DFT-PBE predicts that YAlO3 (space group P63/mmc) (on the lattice of InAlO3) has a calculated smallest direct gap of 4.520 eV. DFT (LDA) predicts that HgFeAl4Se8 (space group No. 216) has a net spin moment of 0.29 μB/atom. DFT-PBE predicts that InAl2PAs2 (space group No. 44) (under biaxial strain of +1.2% in the (010) plane) (remark: doubtful) has a static relative permittivity of 13.1. PBE+D4 gives AuHg3 (space group No. 194) a calculated E_gap of 0.00 eV. LAK gives TiTa2Co9 (space group No. 123) (under an applied pressure of 5 GPa) a calculated E_gap of 0.00 eV. DFT-PBEsol gives In4AlPSb4 (space group No. 99) (under an applied pressure of 2 GPa) a length of lattice vector a of 3.894 Å, a unit-cell edge length c of 16.34 Å, a mass per unit volume of 6.730 g/cc, a mean nearest-neighbour distance of 2.857 Å, a shortest Al–X distance (X in the first shell) of 2.899 Å and a longest Al bond length in the first coordination shell of 3.411 Å. CHGNet 0.3.0 (machine-learned potential) predicts that YZnIn (space group No. 74) (uniaxially strained by -1.5% along [010]) has a volume of 22.4 A^3/atom. DFT-r2SCAN predicts that Cd7HgSe8 (space group No. 156) has an electron band mass of 0.07 m_e. DFT-PBEsol predicts that AuNiPdSn (space group No. 156) (under biaxial strain of -3% in the (11-20) plane) has a volume of 17.4 A^3/atom. PET-OMat-S (machine-learned potential) predicts that HfZrCo6B (space group P4mm) has a volume of 12.0 A^3/atom. DFT-PBEsol gives In2Ge2O7 (space group No. 227) (under an applied pressure of 3 GPa) a length of lattice vector a of 9.721 Å, a mass per unit volume of 7.040 g/cc, a mean nearest-neighbour distance of 1.945 Å, a shortest In–X distance (X in the first shell) of 2.105 Å, a longest In bond length in the first coordination shell of 2.105 Å and a volumetric strain of -1.356 %. PBE+D3 predicts that Li2SnN2 (space group No. 164) (uniaxially strained by +1.5% along [0001]) has an E_strained − E_unstrained of 1.248 meV/atom and a uniaxial stress (tension positive) of 2.567 GPa. DFT-PBE gives Co2Ag3Al (space group No. 10) a calculated E_gap of 0.00 eV. rev-vdW-DF2 predicts that h-BN (space group P63/mmc) has a length of lattice vector a of 2.513 Å, a unit-cell edge length c of 6.569 Å, a mass per unit volume of 2.295 g/cc, a mean nearest-neighbour distance of 1.451 Å and a shortest distance between boron and a neighbouring atom of 1.451 Å. Experiment gives it a = 2.504, c = 6.66 Å and a density of 2.27 g/cm³ (hexagonal, theoretical density). DFT-PBEsol gives BaMgS2O7 (space group No. 40) (remark: doubtful: it includes the strain energy of another functional's geometry) an enthalpy of formation of -1.81 eV atom⁻¹. DFT-PBEsol predicts that Sr2TiSnO6 (space group No. 123) (uniaxially strained by -0.5% along [100]) has a volume of 12.6 A^3/atom. WC predicts that TaMo2N3 (space group P-3m1) (at 6 GPa) has a near-Fermi-level density of states (DOS, window half-width ≈ 0.2 eV) of 0.554 states/eV per atom. DFT-HSE06 predicts that TiO2 (space group No. 227) (under an applied pressure of 3 GPa) has a calculated smallest direct gap of 4.778 eV. Experimentally, TiO2 (anatase, I41/amd) at ambient pressure has a smallest direct gap of 3.5 eV. DFT-PBE predicts that WTa5Cr2N8 (space group No. 12) (FM state) has a net spin moment of 0.08 μB/atom. rev-vdW-DF2 predicts that TaWSe4 (space group P-6m2) has a near-Fermi-level density of states (DOS, window half-width ≈ 0.2 eV) of 0.434 states/eV per atom. PET-OMAD-S (machine-learned potential) gives ScIn2AlN4 (space group No. 99) (remark: without LO-TO splitting) a highest Γ-point phonon frequency of 729 cm^-1. PBE+D3(BJ) predicts that AlB3N4 (space group No. 25) (under an applied pressure of 1 GPa) has a longest B bond length in the first coordination shell of 1.577 Å and a volumetric strain of -3.106 %. DFT-HSE06 predicts that HfZr2TiO8 (space group No. 6) (under +3.6% shear between [010] and [100]) has a calculated E_gap of 3.88 eV. PBE+U gives Rb2KMn2O4 (space group Cmcm) a max. atomic spin moment m_s of 3.670 μ_B.